{"formula": "hexagonal Cr1 Nb3 S6", "sg": "No. 182", "xc": "PBEsol", "length of lattice vector a [Å]": 5.711, "c-axis length [Å]": 11.89, "density [g cm⁻³]": 5.175, "mean nearest-neighbour (NN) spacing [Å]": 2.393, "shortest S–neighbor distance in the first coordination shell [Å]": 2.365, "d_max from S to its first coordination shell [Å]": 2.488, "experimental value": "a = 5.741, c = 12.101 Å (hexagonal Nb3CoS6 type, powder x-ray diffraction)"}
{"formula": "trigonal N3 Nb1 Ta2", "sg": "No. 143", "case": "-0.8% uniaxial strain along [11-20]", "xc": "r2SCAN", "length of lattice vector a [Å]": 5.217, "c-axis length [Å]": 5.827, "density [g cm⁻³]": 12.08, "mean nearest-neighbour (NN) spacing [Å]": 2.080, "shortest Nb–neighbor distance in the first coordination shell [Å]": 2.044, "d_max from Nb to its first coordination shell [Å]": 2.185}
{"formula": "orthorhombic Pd5 Re3", "sg": "No. 25", "xc": "MACE-MPA-0 (machine-learned potential)", "B_0 [GPa]": 223}
{"formula": "hexagonal BN", "case": "+2.25% shear strain between [11-20] and [1-100]", "xc": "PBE", "CBM effective mass [m_0]": 0.52}
{"formula": "monoclinic Ge1 O7 Sn1 Y2", "sg": "No. 8", "xc": "MACE-MPA-0 (machine-learned potential)", "B_0 [GPa]": 96}
{"formula": "cubic Nb", "sg": "No. 229", "case": "at 15 GPa", "xc": "ADP (force field)", "atomic volume [A^3/atom]": 16.6, "experimental value": "Nb (Im-3m) at ambient pressure: volume 18.56 Å³/atom (diffraction)"}
{"formula": "orthorhombic Ga1 In1 P1 Sb1", "sg": "No. 25", "xc": "MACE-MPA-0 (machine-learned potential)", "Hill shear modulus [GPa]": 23.79, "Young's modulus E in the Hill approximation [GPa]": 62.05, "Poisson's ratio from the Hill-averaged bulk and shear moduli": 0.304, "H_V (empirical estimate) [GPa]": 3.592, "longitudinal sound velocity v_l (polycrystalline) [km/s]": 4.111, "shear sound speed (polycrystalline) [km/s]": 2.181}
{"formula": "In3I2Br", "sg": "P-6m2", "xc": "PBEsol", "CBM effective mass [m_0]": 0.20}
{"formula": "tetragonal Ba2 O6 Pb1 Zr1", "sg": "No. 123", "case": "+1.5% uniaxial strain along [001]", "xc": "PET-OMAD-S+D3(BJ) (machine-learned potential)", "energy relative to the unstrained structure [meV atom⁻¹]": 2.375, "uniaxial stress (tension positive) [GPa]": 3.362}
{"formula": "NiAs-type MoN", "sg": "No. 194", "case": "+0.75% uniaxial strain along [1-100]", "xc": "PET-MAD-S 1.6 (machine-learned potential)", "atomic volume [A^3/atom]": 10.0, "experimental value": "unstrained MoN (P63mc): volume 10.01 Å³/atom (diffraction)"}
{"formula": "monoclinic WO3", "sg": "P21/c", "case": "+1% uniaxial strain along [100]", "xc": "PBE", "atomic volume [A^3/atom]": 14.4, "experimental value": "unstrained WO3 (P21/c): volume 13.22 Å³/atom (diffraction)"}
{"formula": "monoclinic As1 S10 Sb1 Ta2", "sg": "No. 6", "case": "at 10 GPa", "xc": "PBE", "N(E) within ~0.4 eV of E_F [states/eV per atom]": 0.276}
{"formula": "wurtzite GaN", "sg": "P63mc", "xc": "RPBE", "atomic volume [A^3/atom]": 12.2, "experimental value": "volume 11.52 Å³/atom (diffraction)"}
{"formula": "monoclinic Al1 As1 Cr2", "sg": "No. 4", "xc": "PBEsol", "N(E) within ~0.2 eV of E_F [states/eV per atom]": 0.918, "spin polarisation near the Fermi level [%]": 16.21, "maximum site-projected spin moment [μ_B]": 1.172}
{"formula": "Fe2Co3PdNi2", "sg": "Pmm2", "xc": "PBE", "formation energy [eV atom⁻¹]": -0.02}
{"formula": "monoclinic Ge5 Sn3", "sg": "No. 6", "case": "+4.5% shear strain between [100] and [010]", "xc": "PBEsol0", "calculated VBM–CBM gap [eV]": 1.07}
{"formula": "orthorhombic Cu1 Mg1 O2", "sg": "No. 38", "xc": "PET-OMat-S (machine-learned potential)", "elastic Debye temperature θ_D [K]": 518.7}
{"formula": "ZrO2", "sg": "P42/nmc", "case": "+3% uniaxial strain along [110], other dimensions held", "xc": "PBEsol", "mean nearest-neighbour (NN) spacing [Å]": 2.088, "shortest Zr–neighbor distance in the first coordination shell [Å]": 2.088, "d_max from Zr to its first coordination shell [Å]": 2.088}
{"formula": "tetragonal Se1 Si1 Zr1", "sg": "No. 129", "case": "on the lattice of ZrSiS", "xc": "PBE", "mean nearest-neighbour (NN) spacing [Å]": 2.640, "⟨d⟩ from the Se site to its 5 NNs [Å]": 2.746}
{"formula": "GeS2", "sg": "P42/nmc", "case": "-1.5% biaxial strain in the (001) plane", "xc": "PBE+D3(BJ)", "static dielectric constant ε_0": 9.3}
{"formula": "tetragonal Hf1 O6 Ru1 Sr2", "sg": "No. 87", "xc": "SevenNet-0 (machine-learned potential)", "remark": "without LO-TO splitting", "maximum zone-center phonon frequency (no LO-TO splitting) [cm^-1]": 757}
{"formula": "trigonal Ge1 S1 Se1", "sg": "No. 156", "xc": "PBE+D3(BJ)", "remark": "doubtful", "C11 [GPa]": 100.4}
{"formula": "calcite-type FeBO3", "xc": "BLYP", "maximum site-projected spin moment [μ_B]": 3.781, "experimental value": "ordered moment 4.7 μB (for Fe, 77 K)"}
{"formula": "ZnSiN2", "sg": "P3m1", "xc": "PBEsol", "CBM effective mass [m_0]": 0.25}